Computed values

Al$_2$AsSb [No. 156] was studied in SCAN, where its directionally averaged hole effective mass (harmonic mean) equals 0.269 m_0.

wurtzite AlP [P63mc] was studied in DFT (LDA), where its Debye temperature (elastic) equals 532.1 K. In the lab, AlP (F-43m) shows a Debye temperature of 687 K (300 K).

antifluorite K2PtCl6 [Fm-3m] was studied in DFT (LDA), where its atomic volume equals 23.0 Å^3/atom. In experiments on K2PtCl6 (Fm-3m), the volume is 25.18 Å³/atom (98 K, diffraction).

Within MACE-MPA-0 (machine-learned potential), La2YAlO6 [Fm-3m] is found to have an atomic volume of 13.2 Å^3/atom.

Within PET-OMAD-S (machine-learned potential), MoTiS$_4$ [No. 65] is found to have a bulk modulus B$_0$ of 103 GPa.

Within DFT (LDA), KRbSn2O3 [R-3m] is found to have an a of 5.948 angstrom, a unit-cell edge length c of 14.27 angstrom, a density of 4.673 g/cc and an avg. NN distance r$_{NN}$ of 2.293 angstrom.

MnCo$_4$Ni$_3$ [No. 115] was studied in MEAM (force field), where its C$_{44}$ equals 94.18 GPa.

OsFeNi$_6$ [No. 12] (-3% biaxial strain in the (001) plane) was studied in DFT (PBE), where its mean density of states in a window of roughly ±0.2 eV centred on E$_F$ equals 1.117 states/eV per atom, its spin polarization ratio near the Fermi energy equals -15.62 %, its largest local magnetic moment (spin contribution) equals 2.842 μ_B, its E$_{strain}$ equals 24.01 meV/atom and its mean in-plane normal stress in the tension-positive convention equals -11.77 GPa.

SnSi$_4$C$_5$ [No. 119] (+3.6% shear strain between [100] and [001]) was studied in GFN1-xTB (tight binding), where its electron band mass equals 0.45 m_0.

Sr2RuSnO6 [I4/m] (-0.8% biaxial strain in the (001) plane) was studied in MACE-MPA-0 (machine-learned potential), where its atomic volume equals 13.1 Å^3/atom.

LiAg [No. 63] was studied in DFT (r2SCAN), where its atomic volume equals 16.6 Å^3/atom. Experimentally, LiAg (Pm-3m) has a volume of 15.90 Å³/atom (diffraction).

Within DFT (PBEsol), Hf2N2S [P63/mmc] is found to have an electron band mass of 0.44 m_0.

Within GW (G0W0 from PBE), YNbO$_4$ (yttrium orthoniobate) [No. 115] (at 6 GPa) is found to have a calculated band-gap energy of 2.74 eV. When YNbO4 (C2/c) at ambient pressure is measured, the band gap is 4.1 eV.

rocksalt zirconium(III) nitride was studied in RPBE, where its mean density of states in a window of roughly ±0.2 eV centred on E$_F$ equals 0.345 states/eV per atom and its mean Fermi velocity ⟨v$_F$⟩ equals 9.904 10⁵ m/s.

Si [Ia-3] was studied in DFT (LDA), where its relative energy E$_{rel}$ (reference: Cmcm structure) equals 23.50 meV/atom.

InAl$_3$P$_2$Sb$_2$ [No. 160] was studied in SevenNet-0 (machine-learned potential), where its bulk modulus B$_0$ equals 53 GPa.

Pd$_2$TeSe$_3$ [No. 4] (+2.4% biaxial strain in the (010) plane) was studied in DFT (r2SCAN), where its calculated band-gap energy equals 0.00 eV.

Within PET-MAD-S 1.6 (machine-learned potential), Al4NPSb2 [R3m] is found to have an E$_{form}$ of -0.25 eV/atom.

Within PBE+U, BaMn$_3$Ni$_4$O$_{12}$ [No. 204] is found to have an E$_{form}$ of -1.54 eV/atom.

K$_2$TaNbO$_6$ [No. 225] was studied in DFT (LDA), where its calculated band-gap energy equals 1.70 eV. Experiment gives KTa0.5Nb0.5O3 (alloy) a band gap of 3.6 eV.

TaVSe$_5$ [No. 107] was studied in hybrid DFT (HSE06), where its largest local magnetic moment (spin contribution) equals 1.556 μ_B.

Within PBE+D3(BJ), B$_2$NP [No. 187] is found to have a minimum optical phonon frequency ω$_{min}$ at the Γ point (imaginary modes negative) of -221.7 cm-1.

Within PW91, InBP2 [P-4m2] (remark: without LO-TO splitting) is found to have a highest phonon wavenumber at q = 0 (without LO–TO splitting) of 630 cm-1.

Within DFT (r2SCAN), Al$_4$HfZrC$_5$ [No. 160] (-3% biaxial strain in the (0001) plane) is found to have an a of 3.228 angstrom, a unit-cell edge length c of 41.40 angstrom, a density of 5.838 g/cc, an avg. NN distance r$_{NN}$ of 2.048 angstrom, a min. C–1NN distance of 1.896 angstrom and a longest center-to-vertex distance in the C coordination polyhedron of 2.346 angstrom.

Within PET-OMat-S+D3(BJ) (machine-learned potential), VI$_2$ (vanadium(II) iodide) [No. 164] is found to have an atomic volume of 30.6 Å^3/atom.

Within DFT (PBE), CuScO$_2$ (copper scandium oxide) [No. 194] (on the lattice of CuInO2) is found to have a calculated band-gap energy of 2.28 eV. Experimentally, unstrained CuScO2 (phase not stated) has an optical gap of 3.3 eV.

SrAgSeH [No. 129] was studied in DFT (PBE), where its E$_{form}$ equals -0.78 eV/atom.

Within DFT (r2SCAN), Li$_2$WO$_3$ [No. 15] is found to have a mean density of states in a window of roughly ±0.4 eV centred on E$_F$ of 0.174 states/eV per atom.

Within rev-vdW-DF2, CaYSbS [No. 123] is found to have a minimum optical phonon frequency ω$_{min}$ at the Γ point (imaginary modes negative) of 22.98 cm-1.

Within SevenNet-l3i5 (machine-learned potential), BAl$_3$P$_2$As$_2$ [No. 25] is found to have a Debye temperature (elastic) of 445.0 K.

Within DFT (PBE), SiGe [No. 38] (-1.2% biaxial strain in the (100) plane) (remark: without LO-TO splitting) is found to have a highest phonon wavenumber at q = 0 (without LO–TO splitting) of 472 cm-1. In the lab, Si0.5Ge0.5 (diamond-type random alloy, Fd-3m) shows a highest zone-centre phonon of 490 cm⁻¹ (film, 300 K, Raman scattering).

Within DFT (PBEsol), L12 TaIr3 [Pm-3m] (+2.25% biaxial strain in the (001) plane) is found to have a calculated band-gap energy of 0.00 eV.